formula	symmetry	functional	average volume per atom [Å^3/atom]	measured
MgZnHfSnO$_6$	R3, No. 146	SCAN	11.2	-
AgC$_6$	P6/mmm, No. 191	GFN1-xTB (tight binding)	13.3	-
Sr3Co2O5F2	I4/mmm	PBE+U	13.3	-
GeSi$_3$	R3m, No. 160	DFT-PBEsol	20.6	-
fcc Ni	-	DFT-PBEsol	10.4	volume 10.94 Å³/atom (293 K, diffraction)
Ag$_2$NiSn	Fm$\bar{3}$m, No. 225	DFT (LDA)	15.8	-
LiAu$_2$	P6/mmm, No. 191	PBE+D3(BJ)	17.1	-
CoPt	Pm-3m	RPBE	14.0	CoPt (P4/mmm): volume 13.34 Å³/atom (diffraction)